Computed values

In the lab, unstrained AgAuF4 (I4/mcm) shows a volume of 15.12 Å³/atom (diffraction). At the vdW-DF-cx level, AgAuF4 (space group #140) ((001) plane strained biaxially by -2%) shows a mean atomic volume of 14.5 A^3/atom.
According to GFN1-xTB (tight binding), Ga6NP5 (space group C222) has a mean atomic volume of 20.8 A^3/atom.
At the rev-vdW-DF2 level, TiSn2S5Se (space group P3m1) (+2.25% uniaxial strain along [0001]) shows a mean atomic volume of 22.6 A^3/atom.
According to PBEsol, TiV3O8 (space group Cm) (-3.6% biaxial strain in the (001) plane) has a mean atomic volume of 11.0 A^3/atom.
At the MACE-MPA-0 (machine-learned potential) level, InGaAl2Se6 (space group #8) shows a mean atomic volume of 29.3 A^3/atom.
As measured, NiO (Fm-3m) has a volume of 9.12 Å³/atom (diffraction). According to rigid-ion Morse (force field), NiO (space group #136) has a mean atomic volume of 12.4 A^3/atom.
At the SevenNet-l3i5 (machine-learned potential) level, TiVGeSi3 (space group C2) (-3.6% uniaxial strain along [100]) shows a mean atomic volume of 13.6 A^3/atom.
According to MACE-MPA-0 (machine-learned potential), Ge3C (space group #187) has a mean atomic volume of 18.3 A^3/atom.
In the lab, unstrained MnSb (P63/mmc) shows a volume of 21.26 Å³/atom (diffraction). At the SevenNet-0 (machine-learned potential) level, NiAs-type MnSb ((0001) plane strained biaxially by +1%) shows a mean atomic volume of 20.6 A^3/atom.
At the PBE level, Pb6SnSe7 (space group #139) (-1% strain applied along the [001] axis) shows a mean atomic volume of 29.5 A^3/atom.
At the PBE level, In5P2As2Sb (space group #119) shows a mean atomic volume of 29.8 A^3/atom.
According to MACE-MPA-0 (machine-learned potential), Au2AgSn (space group #38) (+4.5% strain applied along the [001] axis) has a mean atomic volume of 19.7 A^3/atom.
At the PBE level, K2CuSb (space group Cmcm) (-2% biaxial strain in the (001) plane) shows a mean atomic volume of 32.8 A^3/atom.
According to PBEsol, VWN2 (space group #187) has a mean atomic volume of 9.3 A^3/atom.
At the PBE+D3 level, GeSiO4 (space group Cmmm) (-1.5% biaxial strain in the (001) plane) shows a mean atomic volume of 8.7 A^3/atom.
At the r2SCAN level, TlAlAs2 (space group #123) (P = 3 GPa) shows a mean atomic volume of 21.1 A^3/atom.
According to PBEsol, Ga3P2As (space group #156) ((0001) plane strained biaxially by +0.8%) has a mean atomic volume of 21.2 A^3/atom.
At the PET-OMat-S (machine-learned potential) level, Sb3N5 (space group #63) (+1.2% strain applied along the [001] axis) shows a mean atomic volume of 14.2 A^3/atom.
According to revTPSS, HfVCSi (space group #160) has a mean atomic volume of 13.4 A^3/atom.
Measurements on unstrained GaSe (P-6m2) find a volume of 24.14 Å³/atom (diffraction). According to PBE, GaSe (space group #194) ((11-20) plane strained biaxially by +1%) has a mean atomic volume of 21.9 A^3/atom.
At the PBE level, In3Ga5Sb8 (space group #156) shows a mean atomic volume of 32.5 A^3/atom.
Experiment gives unstrained SrZrO3 (Pnma) a volume of 13.79 Å³/atom (diffraction). At the rigid-ion Morse (force field) level, SrZrO3 (space group #63) ((001) plane strained biaxially by -2.25%) shows a mean atomic volume of 13.6 A^3/atom.
According to r2SCAN+rVV10, WMo7Ir5Pt3 (space group #6) (+2% strain applied along the [001] axis) has a mean atomic volume of 15.0 A^3/atom.
At the SevenNet-0 (machine-learned potential) level, Y2Hf2O7 pyrochlore (P = 4 GPa) shows a mean atomic volume of 13.0 A^3/atom.